Calculations on orthorhombic AgHS (Aem2) with HSE06+D3(BJ) yield a theoretical band gap of 2.65 eV. Calculations on tetragonal Mo8Ni (I4/mmm) with MACE-MPA-0 (machine-learned potential) yield a lowest optical phonon at the zone centre (negative if imaginary) of 79.23 cm⁻¹. Calculations on Ca2ZnWO6 (R3) with DFT-PBEsol yield an elastic constant C33 of 147.1 GPa, an elastic constant C44 of 46.17 GPa, a Poisson's ratio (Hill average) of 0.325, a longitudinal speed of sound in a polycrystal of 5.757 km/s, a transverse speed of sound in a polycrystal of 2.933 km/s and an elastic Debye temperature of 429.1 K. Calculations on CaMn2O5 (Pmmn) (+2% uniaxial strain along [001]) with DFT-r2SCAN yield a volume of 10.4 Å³/atom. Calculations on monoclinic In3GaTe3Se (Cm) (under uniaxial strain of +1.5% in the [010] direction) with DFT (LDA) yield a theoretical band gap of 0.00 eV. Calculations on triclinic BeAg2GeTe3S (P1) (using the BeAg2SnTe3S cell parameters) with r2SCANh yield a theoretical band gap of 1.31 eV. Calculations on monoclinic GeTi3O8 (P2/m) with GLLB-SC yield a mean electron effective mass of 0.92 m_e. With DFT-PBEsol, we obtain for orthorhombic Rh2NiCuAl4 (Amm2) an elastic Debye temperature of 474.3 K. Calculations on tetragonal SbGaO2Se (P4mm) ((001) in-plane biaxial strain of -1.5%) with DFT-r2SCAN yield a median energy of the optical transitions of 4.928 eV. With PET-OMat-S+D3(BJ) (machine-learned potential), we obtain for tetragonal RbLiSe (P4/nmm) a volume of 25.5 Å³/atom. With DFT-HSE06, we obtain for tetragonal Cs2ScAlF4Cl4 (I4/mmm) a theoretical smallest direct gap of 6.134 eV. With WC, we obtain for tetragonal MnFe5Ni2 (P42/mmc) (remark: doubtful: it includes the strain energy of another functional's geometry) an energy relative to the I4/mmm order of 9.345 meV/atom. Calculations on SiO2 (Ama2) (at 4 GPa) with r2SCAN0 yield a theoretical band gap of 9.03 eV. When SiO2 (phase not stated) at ambient pressure is measured, the band gap is 9.0 eV (indirect). Calculations on a sheet of Sn2SSe with SCAN yield a theoretical smallest direct gap of 1.210 eV. With HSE06+D3(BJ), we obtain for rhombohedral ordered Sc2Se1.5Te1.5 (R-3m) a theoretical band gap of 0.97 eV. Calculations on beta-antimony tetroxide with DFT-PBEsol yield a density of 6.669 g/cm³, a mean distance to the nearest neighbour of 2.008 Å, a lattice constant a of 12.05 Å, a lattice constant b of 4.875 Å, a lattice constant c of 5.396 Å and a β of the conventional cell of 104.9 °. As measured, it has a = 12.057, b = 4.835, c = 5.384 Å (single crystal, single-crystal X-ray diffraction, on the paper's own axes). As measured, SbO2 (cervantite, Pna21) has a density of 6.64 g/cm³. With PET-MAD-S 1.6 (machine-learned potential), we obtain for rhombohedral lithium hexafluorogermanate (R3) a formation energy of -2.96 eV/atom. With TASK, we obtain for monoclinic Bi2AlSbTe6 (Pm) a hole mass (harmonic mean over directions) of 0.238 m_e. Calculations on trigonal VSn2PtS8 (P-3m1) (opposite spins on successive (0001) layers) with DFT-HSE06 yield a theoretical band gap of 0.00 eV. Calculations on cubic Lu2Ni2O7 (Fd-3m) with BEEF-vdW yield a volume of 10.9 Å³/atom. With r2SCAN-L, we obtain for monoclinic B2SbAs (Cm) (under uniaxial strain of +3% in the [100] direction) a volume of 16.3 Å³/atom. With r2SCAN+D3(BJ), we obtain for tetragonal RuBi4Cl2 (I4/m) (remark: doubtful) a hole mass (harmonic mean over directions) of 2.429 m_e. Calculations on trigonal BaDyO6I (P312) with SCAN+rVV10 yield a net magnetic moment of 0.56 μB/atom. With DFT-r2SCAN, we obtain for orthorhombic Ga4AlAs3Sb2 (Imm2) (under 1 GPa pressure) a volume of 24.7 Å³/atom. Calculations on tetragonal Nd2MnReSn2 (P-4m2) (under 1.5 GPa pressure) with DFT-PBEsol (remark: doubtful) yield a net magnetic moment of 1.58 μB/atom. Calculations on rhombohedral SbGa4PAs4 (R3m) with PET-MAD-S 1.6 (machine-learned potential) yield an elastic constant C11 of 100.4 GPa, an elastic constant C12 of 43.08 GPa, an elastic constant C13 of 28.90 GPa, an elastic constant C33 of 104.1 GPa and an elastic constant C44 of -39.71 GPa. Calculations on cubic LaYMn2Al6 (Fm-3m) with DFT-r2SCAN yield a bulk modulus of 93 GPa. With SCAN, we obtain for rhombohedral InGa3P3As (R3m) (remark: doubtful: it includes the strain energy of another functional's geometry) a formation energy of -0.36 eV/atom. Calculations on Cu2ZnPbSe4 (I-42m) with vdW-DF-cx yield a volume of 24.6 Å³/atom. With DFT-r2SCAN, we obtain for Mo4Cr3WMn4In4 (P-43m) (remark: doubtful) a theoretical band gap of 0.00 eV. With DFT-r2SCAN, we obtain for cubic iron disilicide (Fm-3m) a theoretical band gap of 0.00 eV. In experiments on FeSi2 (β, Cmce), the band gap is 0.89 eV (direct, optical absorption). With OFR2, we obtain for RbAuTeSe2 (C2/c) a mean electron effective mass of 0.36 m_e.